Calculated properties

At the PBEsol level, K2Mg(CO3)2 (R-3m) shows a volume of 12.0 Å^3/atom. According to optB88-vdW, Ba2In2Se5 (Pbca, orthorhombic) has a volume of 31.3 Å^3/atom. In experiments on Ba2In2Se5 (Pbca), the volume is 30.57 Å³/atom (diffraction). At the vdW-DF3-opt2 level, Cu2Sb-type Mn2Sb shows a volume of 15.9 Å^3/atom. In the lab, Mn2Sb (P4/nmm) shows a volume of 18.17 Å³/atom (diffraction). According to PBE, Hf3Si2 (P4/mbm, tetragonal) has a volume of 18.1 Å^3/atom. According to AM05, 1:2 ordered perovskite Ba3MgTa2O9 has a volume of 13.6 Å^3/atom. When it is measured, the volume is 13.65 Å³/atom (diffraction). At the rVV10 level, Mn2ZnAs2 (P-3m1, trigonal) shows a volume of 18.3 Å^3/atom. In the lab, it shows a volume of 19.13 Å³/atom (diffraction). According to revTPSS, CaTiSiO5 (C2/c, monoclinic) has a volume of 11.6 Å^3/atom. Measurements on it find a volume of 11.45 Å³/atom (diffraction). At the r2SCANh level, orthorhombic BeSiN2 shows a volume of 8.3 Å^3/atom. As measured, BeSiN2 (Pna21) has a volume of 8.36 Å³/atom (diffraction).